Task: estimate the r²SCAN+rVV10 result for a two-dimensional (2D) nanosheet of MnSeTe.
Answer: unit-cell parameter a 3.658 Å, mean distance to the closest neighbouring atom 2.555 Å and thickness d from the bottommost to the topmost atom 2.980 Å

Q: What does r2SCAN give for YPt2B2C [I4/mmm]?
A: The unit-cell parameter a is 3.777 Å, the lattice parameter c is 10.81 Å, the mass density is 11.05 g/cm³, the mean distance to the closest neighbouring atom is 1.933 Å and the average distance between Pt and its 4 nearest neighbours is 2.253 Å.
Experimentally, it has a = 3.79, c = 10.71 Å.

Task: estimate the r2SCAN result for InGa2As2Sb [Imm2].
Answer: unit-cell parameter a 4.199 Å, b 12.70 Å, lattice parameter c 5.969 Å, mass density 5.487 g/cm³, mean distance to the closest neighbouring atom 2.523 Å and average distance between As and its 4 nearest neighbours 2.530 Å

Q: What does r2SCAN give for Hf2Ru [P4/mmm]?
A: The unit-cell parameter a is 3.228 Å, the lattice parameter c is 10.64 Å, the mass density is 13.72 g/cm³, the mean distance to the closest neighbouring atom is 2.844 Å and the average distance between Hf and its 8 nearest neighbours is 2.947 Å.

Task: estimate the HSE06 result for A-type Y2O3 [P-3m1].
Answer: unit-cell parameter a 3.645 Å, lattice parameter c 5.837 Å, mass density 5.584 g/cm³, mean distance to the closest neighbouring atom 2.263 Å and average distance between Y and its 7 nearest neighbours 2.366 Å
As measured, Y2O3 (cubic, Ia-3) has a density of 5.03 g/cm³ (X-ray density).

Q: What does r²SCAN+D3(BJ) give for a two-dimensional (2D) nanosheet of Ga2TeSe (two monolayers stacked with a 180° twist, selenium above tellurium)?
A: The unit-cell parameter a is 3.913 Å, the mean distance to the closest neighbouring atom is 2.496 Å, the thickness d from the bottommost to the topmost atom is 13.81 Å and the center-to-center interlayer distance is 8.963 Å.

Task: estimate the r2SCAN result for LuNiAl2 [Cmcm].
Answer: unit-cell parameter a 4.009 Å, b 9.873 Å, lattice parameter c 6.778 Å, mass density 7.121 g/cm³, mean distance to the closest neighbouring atom 2.511 Å and average distance between Ni and its 9 nearest neighbours 2.609 Å

Q: What does r2SCAN give for MgPt2Si2 [Cmcm]?
A: The unit-cell parameter a is 6.861 Å, the b is 5.450 Å, the lattice parameter c is 8.788 Å, the mass density is 9.513 g/cm³, the mean distance to the closest neighbouring atom is 2.512 Å and the average distance between Pt and its 4 nearest neighbours is 2.444 Å.

Q: What does r2SCAN give for HfVRuNi [P4mm]?
A: The unit-cell parameter a is 3.012 Å, the lattice parameter c is 6.400 Å, the mass density is 11.13 g/cm³, the mean distance to the closest neighbouring atom is 2.587 Å and the average distance between Ru and its 13 nearest neighbours is 2.792 Å.

Task: estimate the r2SCAN result for Ba2SbSnAs [P21/m] (remark: doubtful).
Answer: unit-cell parameter a 7.621 Å and lattice parameter c 11.60 Å

Q: What does PBEsol give for BaAu3Ga [I4mm]?
A: The unit-cell parameter a is 4.763 Å, the lattice parameter c is 10.15 Å, the mass density is 11.50 g/cm³, the mean distance to the closest neighbouring atom is 2.730 Å and the average distance between Ba and its 18 nearest neighbours is 3.572 Å.

Task: estimate the r²SCAN+D3(BJ) result for a two-dimensional (2D) nanosheet of WSTe (two monolayers stacked with a 180° twist, sulfur above tellurium).
Answer: unit-cell parameter a 3.346 Å, mean distance to the closest neighbouring atom 2.522 Å, thickness d from the bottommost to the topmost atom 10.59 Å and center-to-center interlayer distance 7.219 Å

Task: estimate the r2SCAN result for HfTiInAl [P4mm].
Answer: unit-cell parameter a 2.973 Å, lattice parameter c 8.481 Å, mass density 8.153 g/cm³, mean distance to the closest neighbouring atom 2.881 Å and average distance between Al and its 12 nearest neighbours 2.904 Å

Q: What does r2SCAN give for Pb5SnS6 [P4/mmm]?
A: The unit-cell parameter a is 4.208 Å, the lattice parameter c is 17.85 Å, the mass density is 7.078 g/cm³, the mean distance to the closest neighbouring atom is 2.951 Å and the average distance between S and its 6 nearest neighbours is 2.975 Å.

Task: estimate the PBEsol result for full-Heusler MnCo2Sn.
Answer: unit-cell parameter a 5.901 Å, mass density 9.425 g/cm³, mean distance to the closest neighbouring atom 2.555 Å and average distance between Mn and its 8 nearest neighbours 2.555 Å
When MnCo2Sn (Fm-3m) is measured, a = 6.003 Å (Cu2MnAl type).

Q: What does HSE06 give for Ba2GaNbO6 [Fm-3m]?
A: The unit-cell parameter a is 8.043 Å, the mass density is 6.808 g/cm³, the mean distance to the closest neighbouring atom is 2.165 Å and the average distance between Ba and its 12 nearest neighbours is 2.844 Å.

Q: What does r2SCAN give for orthorhombic NiSi [Pnma]?
A: The unit-cell parameter a is 5.089 Å, the b is 3.361 Å, the lattice parameter c is 5.563 Å, the mass density is 6.059 g/cm³, the mean distance to the closest neighbouring atom is 2.263 Å and the average distance between Ni and its 10 nearest neighbours is 2.467 Å.
In the lab, it shows a = 5.15, b = 3.35, c = 5.6 Å (powder, X-ray diffraction, on the paper's own axes) and a density of 5.92 g/cm³ (orthorhombic, theoretical density).

Task: estimate the r²SCAN+D3(BJ) result for a two-dimensional (2D) nanosheet of CdBr2 (two monolayers stacked with a 180° twist, bromine above cadmium).
Answer: unit-cell parameter a 3.987 Å, mean distance to the closest neighbouring atom 2.788 Å, thickness d from the bottommost to the topmost atom 9.489 Å and center-to-center interlayer distance 6.340 Å

Q: What does r²SCAN+D3(BJ) give for rhombohedral MoS2?
A: The unit-cell parameter a is 3.171 Å, the lattice parameter c is 18.44 Å, the mass density is 4.965 g/cm³, the mean distance to the closest neighbouring atom is 2.400 Å and the average distance between Mo and its 6 nearest neighbours is 2.401 Å.
When it is measured, a = 3.16, c = 18.45 Å (rhombohedral) and the density is 5.0098 g/cm³ (3R, single crystal).

Task: estimate the r²SCAN+D3(BJ) result for a two-dimensional (2D) nanosheet of InSb2Te4.
Answer: unit-cell parameter a 4.289 Å, mean distance to the closest neighbouring atom 3.026 Å and thickness d from the bottommost to the topmost atom 10.99 Å

Q: What does r2SCAN give for CdHgSe2 [R-3m]?
A: The unit-cell parameter a is 4.043 Å, the lattice parameter c is 19.82 Å, the mass density is 8.360 g/cm³, the mean distance to the closest neighbouring atom is 2.849 Å and the average distance between Se and its 6 nearest neighbours is 2.860 Å.

Task: estimate the r2SCAN result for TiNb [Pmmn].
Answer: unit-cell parameter a 3.324 Å, b 4.714 Å, lattice parameter c 8.969 Å, mass density 6.654 g/cm³, mean distance to the closest neighbouring atom 2.753 Å and average distance between Nb and its 8 nearest neighbours 2.822 Å

Task: estimate the r2SCAN result for Sc2Ru3Co [R-3m].
Answer: unit-cell parameter a 5.128 Å, lattice parameter c 12.28 Å, mass density 8.050 g/cm³, mean distance to the closest neighbouring atom 2.671 Å and average distance between Ru and its 6 nearest neighbours 2.552 Å

Task: estimate the PBEsol result for ZnPd3 [P63/mmc].
Answer: unit-cell parameter a 5.451 Å, lattice parameter c 4.432 Å, mass density 11.20 g/cm³, mean distance to the closest neighbouring atom 2.706 Å and average distance between Zn and its 12 nearest neighbours 2.718 Å